DFT results

Crystal, Symmetry, Case, observed, Method, Remark, Result
InAl2P2As, "Imm2, orthorhombic", -, -, DFT-r2SCAN, without LO-TO splitting, highest phonon wavenumber at q = 0 (without LO–TO splitting) 435 cm-1
Ca4Au4AsP3, "Imm2, orthorhombic", -, -, MN12-SX, -, calculated band gap 0.00 eV
BaFeTeO6, "P312, trigonal", -, -, DFT-r2SCAN, -, formation energy from the elements -1.78 eV per atom
GaClBr2, "P1, triclinic", -, -, r2SCAN+D3(BJ), -, crystallographic density D_x 4.172 g/cm^3; avg. NN distance r_NN 2.453 Å; unit-cell parameter a 6.230 Å; b 6.301 Å; unit-cell parameter c 6.515 Å; average distance from the Ga site to its 6 nearest neighbors 2.481 Å
TiGe, Cmcm, -, -, OFR2, -, volume 17.6 Å³/atom
Rb4H2O2BrCl, "Pm, monoclinic", -, -, DFT-r2SCAN, -, calculated lowest direct band-gap energy E_dir 4.116 eV
RuGe2, "C2/m, monoclinic", -, -, DFT-HSE06, doubtful, calculated band gap 0.26 eV
rhombohedral double perovskite Ba2BiSbO6, -, (0001) plane strained biaxially by -2%, unstrained Ba2BiSbO6 (R-3): volume = 15.66 Å³/atom (diffraction), DFT-PBEsol, -, volume 15.3 Å³/atom
AlPt, "P4/mmm, tetragonal", -, -, DFT-r2SCAN, -, N(E) within ~0.4 eV of E_F 0.316 states/eV per atom; largest normal-mode wavenumber at the simulation cell's Brillouin-zone center 288.4 cm-1
In3GaP2Sb2, Cm, -, -, DFT-r2SCAN, -, volume 28.6 Å³/atom
CrMoSi4C6, "P3m1, trigonal", -, -, DFT (LDA), -, magnetic moment 0.15 μ_B/atom
Nb5Mo3, P4/mmm, -, -, DFT-PBEsol, -, N(E) within ~0.2 eV of E_F 0.778 states/eV per atom; Hill shear modulus 75.34 GPa; Young's modulus (Voigt–Reuss–Hill average) 202.7 GPa; second-order elastic constant C11 383.6 GPa; second-order elastic constant C12 133.5 GPa; second-order elastic constant C13 140.6 GPa
VCo3Ga4, "P4/mmm, tetragonal", -, -, DFT-r2SCAN, without LO-TO splitting, highest phonon wavenumber at q = 0 (without LO–TO splitting) 282 cm-1
SrMg6In2, "P4/mmm, tetragonal", -, -, PET-OMat-S (machine-learned potential), -, lowest ω_opt(Γ) (< 0 if imaginary) 60.49 cm-1
CaMgVI6, "P312, trigonal", -, -, MACE-MPA-0+D3(BJ) (machine-learned potential), without LO-TO splitting, highest phonon wavenumber at q = 0 (without LO–TO splitting) 236 cm-1
SrPt3Sn2, "P6/mmm, hexagonal", -, -, DFT-HSE06, -, calculated band gap 0.00 eV